We ran DFT-LDA on B3 magnesium telluride and found that its cell volume per atom is 32.5 Å^3/atom. As measured, MgTe (P63mc) has a volume of 33.00 Å³/atom (diffraction). We ran DFT (PBEsol) on Pd5AuIn4 [P4/mmm] and found that its cell volume per atom is 16.8 Å^3/atom. When indium monosulfide (InS) [P63/mmc, hexagonal] is calculated with SevenNet-l3i5+D3(BJ) (machine-learned potential), the cell volume per atom is 26.5 Å^3/atom. When InS (Pnnm) is measured, the volume is 23.29 Å³/atom (diffraction). When selenium (Se) [R-3m, rhombohedral] (external pressure of 4 GPa) is calculated with PET-MAD-S 1.6+D3(BJ) (machine-learned potential), the cell volume per atom is 22.8 Å^3/atom. Measurements on Se (P21/c) at ambient pressure find a volume of 29.81 Å³/atom (299 K, diffraction). We ran r²SCAN+D3(BJ)-ATM+SOC on stannite Cu2GeHgS4 (ε_biax = -1% in the (100) plane) and found that its cell volume per atom is 19.5 Å^3/atom. Experimentally, unstrained Cu2GeHgS4 (I-42m) has a volume of 19.84 Å³/atom (diffraction). When Ga8S3Se5 [P3m1, trigonal] (ε_biax = +1% in the (0001) plane) is calculated with PET-MAD-S 1.6+D3(BJ) (machine-learned potential), the cell volume per atom is 23.6 Å^3/atom. We ran r2SCAN meta-GGA on TaNi3Si2 [C2/m] and found that its cell volume per atom is 12.3 Å^3/atom. We ran PET-MAD-S 1.6 (machine-learned potential) on Ag5Cd2 [P-1] and found that its cell volume per atom is 18.3 Å^3/atom. When Cu2Pd2Sn [C2/m, monoclinic] is calculated with PET-OMat-S (machine-learned potential), the cell volume per atom is 15.2 Å^3/atom. When Al9Ga3N2 [P-3m1] is calculated with SevenNet-l3i5 (machine-learned potential), the cell volume per atom is 15.3 Å^3/atom. When Ga5N3Se3 [Pmm2, orthorhombic] is calculated with PET-MAD-S 1.6 (machine-learned potential), the cell volume per atom is 16.3 Å^3/atom. When SnIrSSe3 [Pm] is calculated with rev-vdW-DF2, the cell volume per atom is 22.2 Å^3/atom. We ran PET-OMat-S (machine-learned potential) on BiNNiO [P4/nmm, tetragonal] (external pressure of 6 GPa) (remark: doubtful: it relaxed to a cell whose proportions differ from the given one's by over 8%) and found that its cell volume per atom is 13.7 Å^3/atom. We ran r2SCAN meta-GGA on BaFeO6Sb [P312, trigonal] (alternating spin-up and spin-down (0001) planes) and found that its cell volume per atom is 14.6 Å^3/atom. We ran rev-vdW-DF2 on 1T-vanadium disulfide (external pressure of 4.5 GPa) and found that its cell volume per atom is 15.5 Å^3/atom. When Te [R-3] (at 0.5 GPa) is calculated with DFT (PBEsol), the cell volume per atom is 32.3 Å^3/atom. As measured, Te (P3221) at ambient pressure has a volume of 33.77 Å³/atom (diffraction).